Within TM, Ni substituting for Ag in alpha′-Ag3In (Pm-3m) (4.17% Ni) (remark: doubtful) is found to have an electronic density of states near the Fermi level (within about 0.4 eV) of 0.348 states/eV per atom. a (10-11)-oriented hexagonal Sn4Mn6LaGe2 surface (P6/mmm) (4.1 Å thick film) was studied in DFT-r2SCAN (remark: doubtful), where its workfunction equals 4.2 eV. Within DFT (LDA), a neutral platinum vacancy defect (next to 2 Pt and 8 Ti) in tetragonal Pt5Ti3 (P4/mmm) (32-atom host supercell, Pt-rich regime) (remark: doubtful: it includes the strain energy of another functional's geometry) is found to have a ΔEf of 3.1 eV. Within DFT-PBEsol, tetragonal Ni9SiSb2 (P4/mmm) is found to have an electronic density of states near the Fermi level (within about 0.4 eV) of 0.690 states/eV per atom. Within DFT-HSE06, an antimony atom occupying a sulfur lattice site (next to 2 Ba, 3 K and 1 Th) in monoclinic ThBaK2S4 (P2/m) (1-in-16 replacement) (remark: doubtful) is found to have a theoretical width of the largest electronic gap close to EF of 1.018 eV. When RuSi (P213) is measured, the band gap is 0.31 eV (activated resistivity). FeSi-type ruthenium monosilicide was studied in B3PW91, where its theoretical width of the largest electronic gap close to EF equals 1.300 eV and its theoretical energy of the lowest unoccupied state relative to the highest occupied state equals 1.300 eV. Within DFT-HSE06, a neutral Mg vacancy (next to 4 Te) in Mg2Zn2STe3 (Pm) (32-atom cell) is found to have a theoretical width of the largest electronic gap close to EF of 1.516 eV, a theoretical energy of the lowest unoccupied state relative to the highest occupied state of 0.000 eV, a total spin moment ms of the cell of 2 μ_B and a maximum spin magnetic moment on a single atom of 0.260 μ_B. Within DFT-PBEsol, Al substituting for Ge (next to 4 Co) in Sr2RuCo3Ge4 (C222) (1 in 12) (remark: doubtful: it relaxed to a cell whose proportions differ from the given one's by over 8%) is found to have an electronic density of states near the Fermi level (within about 0.4 eV) of 0.610 states/eV per atom.